When PdAl in P213 is calculated with HISS+SOC, the average volume per atom is 14 Å^3/atom. We ran HSE06 on rhombohedral Rb3SbF6 in R3, no. 146 (-2% biaxial strain in the (0001) plane) and found that its average volume per atom is 21 Å^3/atom. We ran r2SCAN on tetragonal ScOs2Ge2 in I4/mmm, no. 139 and found that its average volume per atom is 17 Å^3/atom. When monoclinic VRe in P21/m, no. 11 is calculated with PET-OMat-S (machine-learned potential), the average volume per atom is 14 Å^3/atom. We ran SevenNet-0 (machine-learned potential) on tetragonal Zr2PdSi2 in P4/mbm, no. 127 and found that its average volume per atom is 17 Å^3/atom. When rhombohedral PdPbI6 in R-3m, no. 166 (-0.75% biaxial strain in the (0001) plane) is calculated with PBEsol, the average volume per atom is 40 Å^3/atom. When monoclinic TiNbGe2Si2 in C2, no. 5 (-1.6% uniaxial strain along [010]) is calculated with PET-OMAD-S (machine-learned potential), the average volume per atom is 15 Å^3/atom. We ran PBEsol on monoclinic FeGaSi in C2/m, no. 12 and found that its average volume per atom is 14 Å^3/atom. We ran SOGGA on cubic K2TaAlO6 in Fm-3m, no. 225 (-3% uniaxial strain along [001]) and found that its average volume per atom is 12 Å^3/atom. We ran r2SCAN on rhombohedral Sn3Ge2SiN8 in R3m, no. 160 and found that its average volume per atom is 11 Å^3/atom. We ran SevenNet-l3i5 (machine-learned potential) on monoclinic Ca3Ag4In2 in C2/m, no. 12 (+2.4% uniaxial strain along [100]) and found that its average volume per atom is 25 Å^3/atom. When orthorhombic acetonitrile (C2H3N) in Cmc21, no. 36 (at 3 GPa) is calculated with HSE06+D3, the average volume per atom is 8 Å^3/atom. When triclinic Co2Cu2Ni in P1, no. 1 is calculated with r2SCAN, the average volume per atom is 11 Å^3/atom. We ran r2SCAN on tetragonal ZnGaAlS4 in I-4, no. 82 and found that its average volume per atom is 21 Å^3/atom. When SnTiO3 in Amm2 is calculated with MACE-MPA-0 (machine-learned potential), the average volume per atom is 14 Å^3/atom. When trigonal NiTi in P31m, no. 157 (-1% uniaxial strain along [0001]) is calculated with PBEsol, the average volume per atom is 13 Å^3/atom. In the lab, unstrained NiTi (P21/m) shows a volume of 13.70 Å³/atom (diffraction).